Simulation summary

With DFT-PBEsol, we obtain for calcite (CaCO₃) a volume of 12.2 Å³ per atom. In experiments on CaCO3 (R-3c), the volume is 12.27 Å³/atom (diffraction).
With DFT-PBEsol, we obtain for GaBNP [P3m1] a volume of 11.7 Å³ per atom.
With DFT-PBE, we obtain for Zn₃In₂ [R-3m] a volume of 21.3 Å³ per atom.
Calculations on In₂AlPSb₂ [I-4m2] with DFT-r2SCAN yield a volume of 30.0 Å³ per atom.
Calculations on Mg₃Bi₂ [C2/m] with PET-OMAD-S (machine-learned potential) yield a volume of 27.6 Å³ per atom.
With DFT-PBEsol, we obtain for CsCl-type CoAl (-1.5% biaxial strain parallel to (001)) a volume of 11.1 Å³ per atom.
Calculations on AlB2-type MgB₂ (-0.8% biaxial strain parallel to (11-20)) with PET-OMat-S (machine-learned potential) yield a volume of 9.5 Å³ per atom. In experiments on unstrained MgB2 (P6/mmm), the volume is 9.68 Å³/atom (diffraction).
Calculations on rorisite (CaFCl) [P4/nmm] (+3% biaxial strain parallel to (001)) with optB88-vdW yield a volume of 17.5 Å³ per atom. In the lab, unstrained CaFCl (P4/nmm) shows a volume of 17.23 Å³/atom (diffraction).